Formula, Symmetry, System, Method, Remark, Result, measured
Ti3MoSi2C6, "C2, monoclinic", "(100) slab, 14.5 Å film", r2SCAN, -, work function 3.84 eV, -
Co, "Fm-3m, cubic", "substitutional Ru dopant, 6.25% Ru", PBE, -, mean density of states in a window of roughly ±0.4 eV centred on E_F 1.213 states/eV per atom; spin polarization P close to the Fermi level -53.70 %; net magnetic moment of the simulation cell (spin only) 26.43 μ_B; maximum atom-resolved spin moment 1.845 μ_B, -
GeSb2S4, -, "neutral Ge-site vacancy in a sheet, 28-atom cell", rev-vdW-DF2, doubtful, IP 6.09 eV, -
fcc Ir, Fm-3m, -, PET-OMat-S (machine-learned potential), -, polycrystalline longitudinal elastic wave velocity v_l 5.311 km s⁻¹; shear sound speed (polycrystalline) 3.122 km s⁻¹; θ_D from elastic constants 422.3 K, "longitudinal speed of sound = 5285 m/s, or 5.285 km/s (polycrystal, 293 K), transverse speed of sound = 3.042 km/s (polycrystal, 293 K), Debye temperature = 425 K (A1)"
FePt, -, "(110) slab, about 8 Å thick, with Co for the outermost Fe", vdW-DF-cx, -, total magnetic moment per atom 1.41 Bohr magnetons per atom, -
CsSbF6, "R-3, rhombohedral", "(11-20) slab, 4.1 Å film", revPBE+D3, -, IP 8.73 eV, -
ordered RuCl1.5Br1.5, "Pm, monoclinic", "neutral Br on the Cl site (site 5 of 6), 32-atom cell", PBE+D3(BJ), doubtful, mean density of states in a window of roughly ±0.4 eV centred on E_F 0.574 states/eV per atom, -
BaSrZn2O2S2, Amm2, "(010) surface, 9.6 Å film", HSEsol, -, EA 2.21 eV, -
WMo2, "Fmmm, orthorhombic", "(010) slab, 8.9 Å film", r2SCAN, -, mean density of states in a window of roughly ±0.2 eV centred on E_F 0.840 states/eV per atom, -
RuIr, "P-6m2, hexagonal", -, PBEsol, -, mean density of states in a window of roughly ±0.2 eV centred on E_F 0.886 states/eV per atom; mean Fermi speed 5.509 10⁵ m/s, -
alpha-Fe, -, -, PBE, -, mean density of states in a window of roughly ±0.2 eV centred on E_F 0.938 states/eV per atom; mean Fermi speed 4.133 10⁵ m/s; spin polarization P close to the Fermi level 46.80 %; maximum atom-resolved spin moment 2.181 μ_B, "ordered moment = 2.2 μB (for Fe, neutron scattering)"
As2Se3, "C2/m, monoclinic", "neutral Se-site vacancy (site 1 of 3), 30-atom cell", HSE06, doubtful, calculated max. energy gap near E_F 1.123 eV; calculated ε(lowest unoccupied) − ε(highest occupied) 1.123 eV, "As2Se3 (P21/c): band gap = 1.99 eV (an indirect gap, at 10 K, by electroabsorption, on a single crystal)"
Ta2HfNbCo6Ga2, "P3m1, trigonal", -, PBE, -, "mean density of states in a window of roughly ±0.4 eV centred on E_F 1.244 states/eV per atom; energy of mixing ΔE_mix (reference states: TaNbCo3Ga and TaHfCo3Ga, both in space group P-6m2) 1.729 meV atom⁻¹", -
MoSi2-type Au2Al, I4/mmm, "(001) surface, 13.1 Å film", PBEsol, -, work function 4.92 eV, -
alpha-ZrSi, "Pnma, orthorhombic", "(001) slab, 7.9 Å film", PET-MAD-S 1.6 (machine-learned potential), -, surface energy σ 2.34 J/m^2, -
wurtzite ZnTe, -, -, PW91, doubtful: it includes the strain energy of another functional's geometry, ΔE_f -0.47 eV/atom, "ZnTe (F-43m): formation enthalpy = -120 kJ/mol (298 K, thermochemical tables)"
ordered Ta0.5Nb0.5P, "Imm2, orthorhombic", -, MS2, -, calculated ε(lowest unoccupied) − ε(highest occupied) 0.018 eV, -
PdNiSi2, "Pmm2, orthorhombic", "(110) slab, 4.6 Å film", LDA, -, work function 5.11 eV, -
HgZnBiBr, "P3m1, trigonal", -, PBE, -, lattice parameter along the a axis 4.689 Å; c-axis length 7.445 Å; mass density 6.500 g/cc; average distance from each atom to its closest neighbor 2.739 Å; minimum interatomic distance 2.704 Å, -
PtCu4, "Immm, orthorhombic", "neutral Pt-site vacancy, 35-atom cell", PBEsol, -, average outward movement of the atoms coordinating the defect site -0.054 Å; maximum atomic displacement in the host lattice 0.068 Å, -
ordered GeS0.25Se0.25Te0.5, "Pm, monoclinic", "freestanding sheet, 1 layer", rev-vdW-DF2, doubtful, cleavage energy E_cl 0.45 J/m^2, -
RbAg4In6, "P-6m2, hexagonal", "Hg dopant on an Ag site (9-fold site), 12.5% Hg", r²SCAN+D3(BJ), -, mean density of states in a window of roughly ±0.4 eV centred on E_F 0.321 states/eV per atom, -
3C-SiC, F-43m, -, r2SCAN, doubtful, "mixing enthalpy (reference states: C and Si, both in space group Fd-3m) -361.6 meV atom⁻¹", -
AgGaTe2, "I-42d, tetragonal", "(110) slab, 6.7 Å film", HSE06@PBE, -, IP 5.71 eV, -